DFT results

1. trigonal O2TeYb2 (P-3m1, No. 164), external pressure of 3 GPa: HSE06 mean atomic volume 17 Å³ per atom
2. tetragonal N3Ti4 (I4/mmm, No. 139), external pressure of 2.5 GPa: PBEsol mean atomic volume 10 Å³ per atom
3. monoclinic FePTe (P2_1/c, No. 14): PET-OMat-S (machine-learned potential) mean atomic volume 17 Å³ per atom
4. monoclinic AsGa8N4P2Sb (Cm, No. 8): HSE06 mean atomic volume 17 Å³ per atom
5. monoclinic Bi2In5P2Sb (C2, No. 5), +0.75% (001) biaxial strain: SG4 mean atomic volume 32 Å³ per atom
6. orthorhombic CoLaSn4 (Cmcm, No. 63): PBEsol mean atomic volume 23 Å³ per atom
7. tetragonal FeNi2Pt (P4/mmm, No. 123): PET-OMat-S (machine-learned potential) mean atomic volume 12 Å³ per atom
8. AuInSn (P4mm), at 4 GPa: SevenNet-l3i5 (machine-learned potential) mean atomic volume 23 Å³ per atom
9. monoclinic Pt3S4 (C2/m, No. 12): vdW-DF-cx mean atomic volume 17 Å³ per atom
10. SnGeSi7C3 (Cm): r2SCAN mean atomic volume 16 Å³ per atom
11. orthorhombic C2Cl4N3P (Cmcm, No. 63), external pressure of 0.5 GPa: rVV10 mean atomic volume 18 Å³ per atom
12. tetragonal MnNi6Sn (P4/mmm, No. 123): r2SCAN mean atomic volume 12 Å³ per atom
13. orthorhombic HgO, uniaxially strained by -2.4% along [010]: MACE-MPA-0+D3(BJ) (machine-learned potential) mean atomic volume 17 Å³ per atom [experiment: unstrained HgO (Pnma): volume 16.07 Å³/atom (diffraction)]
14. tetragonal CrFe2Ni5 (I4/mmm, No. 139), -3% (001) biaxial strain: SevenNet-0 (machine-learned potential) mean atomic volume 11 Å³ per atom
15. tetragonal AuPd2Tl (P4_2/mmc, No. 131), external pressure of 6 GPa: PBEsol mean atomic volume 16 Å³ per atom
16. hexagonal BCo (P-6m2, No. 187): HSE06 mean atomic volume 8 Å³ per atom [experiment: BCo (Pnma): volume 7.86 Å³/atom (diffraction)]
17. tetragonal MoNb2Si2 (P4/mbm, No. 127): HSE06 mean atomic volume 15 Å³ per atom
18. Zr6Cr (R-3): PET-OMat-S (machine-learned potential) mean atomic volume 22 Å³ per atom
19. trigonal Pt7Ru2 (P-31m, No. 162): r2SCAN+rVV10 mean atomic volume 15 Å³ per atom
20. hexagonal AlC2Nb2Ti (P6_3/mmc, No. 194): HSE06 mean atomic volume 13 Å³ per atom
21. TaCoNi2 (Amm2), +1.5% biaxial strain in the (001) plane: PBEsol mean atomic volume 12 Å³ per atom
22. tetragonal CrMnV4 (P4/mmm, No. 123): LDA mean atomic volume 12 Å³ per atom
23. TiRh2Ga (Fm-3m): vdW-DF-cx mean atomic volume 14 Å³ per atom
24. trigonal SeTeV (P3m1, No. 156): r2SCAN+rVV10 (remark: doubtful) mean atomic volume 23 Å³ per atom